[r2SCAN] LiIrF6 [R-3m]: D_calc = 5.103 g/cm3, mean nearest-neighbor separation = 1.983 angstrom, lattice parameter along the a axis = 7.098 angstrom, c = 7.006 angstrom, mean Li-site bond distance (CN = 12) = 2.699 angstrom
[WC] ScNbO4 (scandium orthoniobate) [P-4m2], same cell size and shape as YNbO4 (remark: doubtful): mh* (harmonic average over directions) = 1.764 m0
[mBEEF] potassium vanadium bromide (K2VBr6) [Fm-3m], ferromagnetic (001) sheets with alternating magnetization: largest atomic spin magnetic moment = 1.187 μB
[PBEsol] Ti3TaC2N2 [R-3m], +2.25% (10-10) biaxial strain, out-of-plane dimension fixed: DOS near EF (about ±0.2 eV) = 0.370 states/eV per atom, elastic strain energy = 21.18 meV atom⁻¹, average in-plane stress (tensile positive) = 14.64 GPa
[r2SCAN] lanthanum rhodium germanide (LaRh6Ge4) [P-6m2]: lattice parameter along the a axis = 7.178 angstrom, c = 3.886 angstrom, D_calc = 10.03 g/cm3, mean nearest-neighbor separation = 2.550 angstrom; vs expt.: a = 7.158, c = 3.873 Å (X-ray diffraction)
[PBEsol] Cs2MnF6 (caesium hexafluoromanganate(IV)) [P-3m1]: largest atomic spin magnetic moment = 2.696 μB, median optical transition energy = 10.68 eV
[MACE-MPA-0 (machine-learned potential)] MgWN2 [P63/mmc]: elastic modulus C44 = 59.11 GPa, Hill-averaged Poisson ratio = 0.271, longitudinal wave velocity of the polycrystalline aggregate = 5.293 km/s, polycrystalline shear wave velocity = 2.969 km/s, Debye temperature derived from elastic moduli = 456.0 K
[BEEF-vdW] intermetallic Sc4IrAu2Zn [R-3m], same cell size and shape as Sc4IrCu2Zn: theoretical band gap Eg = 0.0 eV
[PBEsol] C14 YOs2 [P63/mmc], ε_biax = +2.4% in the (0001) plane: DOS near EF (about ±0.4 eV) = 0.989 states/eV per atom, average in-plane stress (tensile positive) = 5.436 GPa
[r2SCAN] SnGe4Se3Te2 [I4mm], -1% biaxial strain in the (110) plane: mh* (harmonic average over directions) = 0.091 m0, elastic strain energy = 2.219 meV atom⁻¹, average in-plane stress (tensile positive) = -1.264 GPa
[OFR2] WAu3 [Pmmn]: DOS near EF (about ±0.2 eV) = 1.076 states/eV per atom
[r2SCAN] SiO2 [P21/c]: me* = 0.57 m0; vs expt.: SiO2 (amorphous): electron mass = 0.5 m_e (film, tunnelling effective mass, thermally grown thin oxide, Fowler-Nordheim tunnelling)